GGA-PBEsol predicts that GdN (Fm-3m) (at 12 GPa) has a volume of 14.0 Å3/atom. As measured, GdN (Fm-3m) at ambient pressure has a volume of 15.62 Å³/atom (diffraction).

LDA gives zinc-blende GaSb (F-43m) (+3% uniaxial strain along [111]) a volume of 28.1 Å3/atom.

GGA-PBE predicts that In$_3$FeCaGe (No. 63) has a volume of 22.6 Å3/atom.

GGA-PBE gives Co$_3$SiP$_2$ (No. 36) a volume of 12.0 Å3/atom.

GGA-PBEsol predicts that sodium chromium oxide (NaCrO$_2$) (No. 12) (biaxially strained by -4.5% in the (001) plane) has a volume of 9.4 Å3/atom.

r²SCAN+SOC gives Ge$_3$As$_4$ (No. 215) a volume of 23.3 Å3/atom.

GGA-PBE predicts that ZrCe$_2$O$_6$ (No. 164) (biaxially strained by +1.6% in the (0001) plane) has a volume of 13.0 Å3/atom.

GGA-PBEsol gives bcc molybdenum a volume of 15.3 Å3/atom. As measured, it has a volume of 15.58 Å³/atom (diffraction).

GGA-PBE predicts that NiCoIrTa (No. 47) has a volume of 13.2 Å3/atom.

GGA-PBE predicts that fcc germanium has a volume of 19.7 Å3/atom. Measurements on Ge (Fd-3m) find a volume of 22.64 Å³/atom (298 K, diffraction).

GGA-PBE gives Ag$_2$Y (No. 139) a volume of 21.7 Å3/atom.

GFN1-xTB (tight binding) gives GeSi$_7$ (No. 38) a volume of 22.3 Å3/atom.

vdW-DF-cx gives ZnPbS$_2$ (No. 8) a volume of 23.5 Å3/atom.

r²SCAN predicts that Sr2HfTiO6 (Pmm2) (-3% biaxial strain in the (001) plane) has a volume of 12.7 Å3/atom.

GGA-PBE predicts that CoZr$_2$P$_2$ (No. 194) has a volume of 16.1 Å3/atom.

GGA-PBEsol gives Bi2O2Se (I4/mmm) (-0.8% biaxial strain in the (001) plane) a volume of 18.1 Å3/atom. Experiment gives unstrained Bi2O2Se (I4/mmm) a volume of 18.49 Å³/atom (diffraction).

CHGNet 0.3.0 (machine-learned potential) gives digallium trisulfide (Ga$_2$S$_3$) (No. 167) a volume of 19.2 Å3/atom. Experiment gives Ga2S3 (Cc) a volume of 21.34 Å³/atom (294 K, diffraction).

MACE-MPA-0 (machine-learned potential) gives PbCdSSe (R3m) a volume of 25.2 Å3/atom.

LDA predicts that InAl$_2$N$_3$ (No. 139) has a volume of 9.8 Å3/atom.

GGA-PBE predicts that ErLaPAs (No. 160) ([0001] axis strained uniaxially by +1.5%) has a volume of 26.3 Å3/atom.

GGA-PBE predicts that TiZrHf$_2$O$_8$ (No. 160) has a volume of 10.7 Å3/atom.

GGA-PBEsol gives cubic perovskite MoPbO$_3$ (No. 221) (external pressure of 2 GPa) a volume of 12.4 Å3/atom.

MEAM (force field) gives body-centered cubic platinum a volume of 14.7 Å3/atom. Experimentally, Pt (Fm-3m) has a volume of 15.09 Å³/atom (diffraction).

PET-OMat-S (machine-learned potential) gives GaInN$_2$ (No. 31) a volume of 13.8 Å3/atom.

GGA-PBE predicts that Sn$_4$CdBa$_3$O$_{12}$ (No. 25) has a volume of 14.7 Å3/atom.

LDA predicts that CaCu5-type LaNi5 (P6/mmm) (+0.5% biaxial strain in the (0001) plane) has a volume of 13.4 Å3/atom. In the lab, unstrained LaNi5 (P6/mmm) shows a volume of 14.46 Å³/atom (diffraction).

SevenNet-l3i5 (machine-learned potential) gives TiSnBa$_2$O$_6$ (No. 123) a volume of 13.9 Å3/atom.

r²SCAN predicts that L12 AgCu$_3$ has a volume of 13.0 Å3/atom.

SevenNet-l3i5 (machine-learned potential) predicts that PdMn (No. 166) (remark: not the ground state) has a volume of 13.2 Å3/atom. When PdMn (P4/mmm) is measured, the volume is 14.84 Å³/atom (diffraction).

GFN1-xTB (tight binding) predicts that InGaPAs (R3m) (-1% biaxial strain in the (0001) plane) has a volume of 24.1 Å3/atom.

rev-vdW-DF2 gives C (R-3m) (-0.8% biaxial strain in the (0001) plane) a volume of 8.9 Å3/atom. Measurements on unstrained C (Fd-3m) find a volume of 5.67 Å³/atom (303 K, diffraction).

PET-MAD-S 1.6 (machine-learned potential) predicts that Ta3WC4 (R-3m) (+2% uniaxial strain along [0001]) has a volume of 11.0 Å3/atom.